| crystal | symmetry | case | functional | remark | maximum local spin moment [μ_B] | expt. |
|---|---|---|---|---|---|---|
| Sr2NiWO6 | I4/m | +1% uniaxial strain along [001] | vdW-DF-cx | - | 1.563 | Sr2NiWO6 (I4/m): ordered moment 1.9 μB (for Ni, give or take 0.2, at 1.5 K, by neutron diffraction, on a powder) |
| Ca₂CoO₃ | No. 12 | - | HSE06 | not the ground state | 2.690 | - |